Calculated properties

tetragonal GeTiO$_3$ in P4mm
functional: PBE+U
mean electronic dielectric constant ε$_∞$: 5.921
static refractive index n(0) averaged over directions: 2.433
birefringence (n$_e$ − n$_o$): 0.025

orthorhombic ordered AlP$_{0.25}$As$_{0.5}$Sb$_{0.25}$ in Amm2
functional: GGA-PBE
cell parameter a: 4.099 Å
b: 8.208 Å
unit cell dimension c: 11.59 Å
crystal density: 3.496 g/cm^3
average nearest-neighbor distance: 2.463 Å

tetragonal NaGa$_4$ intermetallic in I4/mmm, -2.4% isotropic strain within the (001) plane
functional: GGA-PBE
cell volume per atom: 20.3 Å³/atom
measured: unstrained NaGa4 (I4/mmm): volume 20.17 Å³/atom (diffraction)

pyrite-type germanium dioxide
functional: MACE-MPA-0 (machine-learned potential)
formation energy: -1.56 eV atom⁻¹
measured: GeO2 (phase not stated): formation enthalpy -537.5 kJ/mol (298 K)

tetragonal Ni$_2$Cu intermetallic in I4/mmm
functional: TPSS
calculated bandgap: 0.00 eV

cubic Ag$_3$Sn intermetallic in Pm-3m
functional: PET-MAD-S 1.6 (machine-learned potential)
bulk modulus: 71 GPa

GeBi2Te4, sheet, +0.8% uniaxial strain in its plane, at right angles to a shortest lattice vector
functional: GLLB-SC
electron band mass: 0.12 m₀

GeSSe, two-dimensional crystal, biaxially strained in plane by +1.5%
functional: PET-OMat-S (machine-learned potential)
lowest Γ-point phonon frequency excluding acoustic modes (imaginary reported as negative): 127.8 1/cm

Pd₂PrSb₂ in I4/mmm
functional: MACE-MPA-0 (machine-learned potential)
elastic tensor component C$_{44}$: 20.54 GPa
Hill-averaged Poisson ratio: 0.372
v$_L$ (polycrystal): 3.575 km s⁻¹
transverse sound velocity v$_t$ of the polycrystalline aggregate: 1.615 km s⁻¹
Debye temperature derived from elastic moduli: 190.6 K

Mo4Se3Te5 in Pm
functional: r2SCAN+D3(BJ)
cell parameter a: 6.102 Å
b: 3.411 Å
unit cell dimension c: 13.70 Å
crystal density: 7.332 g/cm^3
average nearest-neighbor distance: 2.652 Å
angle between the a and c axes of the conventional cell: 90.27 deg

monoclinic TaPt$_3$S$_6$Se$_2$ in P2/m, +1% isotropic strain within the (100) plane
functional: PBE+D3(BJ)
cell parameter a: 5.157 Å
b: 3.598 Å
unit cell dimension c: 12.32 Å
crystal density: 8.109 g/cm^3
average nearest-neighbor distance: 2.435 Å
min. Pt–1NN distance: 2.388 Å

cubic V$_3$Co intermetallic in Pm-3n, lattice fixed to that of V$_3$Rh
functional: optB86b-vdW
maximum local spin moment: 0.000 μB

tetragonal MnFe$_6$Co intermetallic in P4/mmm
functional: GGA-PBEsol
N(E) within ~0.2 eV of E$_F$: 0.923 states/eV per atom
DOS spin polarization near E$_F$: 28.24 %
maximum local spin moment: 2.286 μB

cubic ScPt$_3$ intermetallic in Pm-3m, lattice fixed to that of ScGa$_3$
functional: MACE-MPA-0 (machine-learned potential)
bulk modulus: 138 GPa

ScYN2 in P4/mmm
functional: GGA-PBE
lowest Γ-point phonon frequency excluding acoustic modes (imaginary reported as negative): -162.9 1/cm

monoclinic ordered Ge$_{0.5}$Si$_{0.5}$SSe in C2, +1% [001] uniaxial strain
functional: PW91
electron band mass: 0.52 m₀